First-principles data

BrH phase III, P = 0.5 GPa by rVV10 → lowest optical phonon at the zone centre (negative if imaginary) 50.83 cm⁻¹
Co₂GaNb (space group #139) by r²SCAN → volume 13 Å³/atom; vs measured: Co2GaNb (Fm-3m): volume 13.17 Å³/atom (diffraction)
Bi2O2Te (space group I4/mmm) by LDA (VWN) → density of states within about 0.2 eV of the Fermi level 0.068 states/eV per atom
Mg₃STe₂ (space group #9) by r²SCAN → mean distance from Te to its 4 nearest neighbours 2.787 Å, mean distance from S to its 4 nearest neighbours 2.486 Å
BrTeTl₃ (space group #12), -3% biaxial strain parallel to (100) by r²SCAN → energy relative to the unstrained cell 4.568 meV/atom, mean in-plane stress, positive in tension -0.674 GPa
AlAsBi₄In₄ (space group #160) by GGA-PBEsol → volume 35 Å³/atom
CoIn₄ (space group #221) by LAK → density of states within about 0.2 eV of the Fermi level 0.392 states/eV per atom
Au₃CsRb₂ (space group #123) by PET-OMat-S (machine-learned potential) → bulk modulus 12 GPa
CdO₄Zn₃ (space group #166) by GGA-PBEsol (remark: without LO-TO splitting) → highest zone-center phonon frequency 503 cm-1
c-BP, uniaxially strained by -0.8% along [001] by r²SCAN → energy relative to the unstrained cell 0.785 meV/atom, uniaxial stress, positive in tension -2.691 GPa
CaMgSSe (space group #38) by r²SCAN → volume 24 Å³/atom
W2MoSiC4 (space group P3m1) by HSE → lowest optical phonon at the zone centre (negative if imaginary) 37.46 cm⁻¹